{"formula": "Cu2BeGeSe4", "sg": "I-4, no. 82", "xc": "HSE", "calculated energy gap [eV]": 1.35}
{"formula": "Ag2CuPS4", "sg": "I-42m, no. 121", "xc": "HSE", "calculated energy gap [eV]": 1.70}
{"formula": "Nd2Ni2In", "sg": "Immm", "case": "(112) surface", "xc": "RPBE", "DFT (RPBE) adsorption energy for N* [eV]": -0.67}
{"formula": "ZnGa2SnN4", "sg": "Pc, no. 7", "case": "nitrogen vacancy", "xc": "a hydrogen-like model (on r2SCAN+rVV10's band mass)", "remark": "a hydrogen-like estimate", "donor level below the CBM (DD-RSH-CAM) [eV]": 0.02}
{"formula": "HfZrWC3", "sg": "P6_3mc, no. 186", "xc": "r²SCAN", "volume per atom [Å^3/atom]": 11.8}
{"formula": "LiLa4Cu3O4Se4", "sg": "P-42m, no. 111", "xc": "the study of doping limits (r2SCAN, against HSE06's band edges)", "EF − EV at the p-type doping limit [eV]": -0.75, "n-type doping limit below the CBM [eV]": 2.00}
{"formula": "Pd3B", "sg": "P21/c", "case": "no spin", "xc": "r²SCAN", "volume per atom [Å^3/atom]": 13.3, "observed": "Pd3B (Pnma): volume 12.49 Å³/atom (diffraction)"}
{"formula": "TiVGaC", "sg": "P63mc", "xc": "r²SCAN", "bulk elastic modulus [GPa]": 172}
{"formula": "osmium(IV) oxide", "sg": "Pa-3, no. 205", "xc": "r²SCAN", "elastic shear modulus [GPa]": 170, "Young's modulus of elasticity [GPa]": 438}
{"formula": "Y6Pd30Bi4H", "sg": "P-6m2, no. 187", "case": "non-spin-polarized", "xc": "r²SCAN", "formation enthalpy [eV per atom]": -0.62}
{"formula": "LaTh2Ru3", "sg": "Pmmn", "xc": "r²SCAN", "formation enthalpy [eV per atom]": -0.39}
{"formula": "K2PbSnBr2Cl4 (-112)", "sg": "P1, no. 1", "xc": "r2SCAN+rVV10", "E_surf [J/m2]": 0.24}
{"formula": "ZnAlCrO4", "sg": "P4_122, no. 91", "xc": "r²SCAN", "net magnetic moment μ [Bohr magnetons per atom]": 0.00}
{"formula": "CoOs3As8", "sg": "C2/m, no. 12", "xc": "r²SCAN", "remark": "the magnetic order is undecided", "net magnetic moment μ [Bohr magnetons per atom]": 0.08}
{"formula": "HfSb", "sg": "P63/mmc", "xc": "r2SCAN+rVV10", "net magnetic moment μ [Bohr magnetons per atom]": 0.00}
{"formula": "Hf2SnGeO8", "sg": "I-42m, no. 121", "xc": "r²SCAN", "volume per atom [Å^3/atom]": 10.8}
{"formula": "europium(II) metaborate", "sg": "C2/c, no. 15", "xc": "r²SCAN", "bulk elastic modulus [GPa]": 104}
{"formula": "V-phase Sc2AlSi2 (100)", "xc": "r²SCAN", "vacuum work function [eV]": 4.26}
{"formula": "CaYNiGa3", "sg": "I-4m2, no. 119", "xc": "r²SCAN", "bulk elastic modulus [GPa]": 68}
{"formula": "SnGe25Si14", "sg": "P-4, no. 81", "xc": "r²SCAN", "elastic shear modulus [GPa]": 60, "Young's modulus of elasticity [GPa]": 143}
{"formula": "Fe2Pt4Si", "sg": "P4/mmm, no. 123", "case": "neutral iron vacancy", "xc": "r²SCAN", "net moment change per monovacancy (ΔM_vac) [Bohr magnetons]": -3.17}
{"formula": "K2NiF4-type dibarium stannate", "case": "potassium substitutional on barium", "xc": "derived from HSE06, and from the study of a defect (r2SCAN, against HSE06's band edges, with one trapped carrier's self-interaction removed)", "depth of the dopant acceptor level from the nearest band edge [eV]": 0.83}
{"formula": "ScCo3C", "sg": "Pm-3m, no. 221", "xc": "r²SCAN", "formation enthalpy [eV per atom]": -0.17}
{"formula": "Ca2MgPd13Si2 (001)", "sg": "P4/mmm, no. 123", "xc": "r²SCAN", "E_surf [J/m2]": 1.28}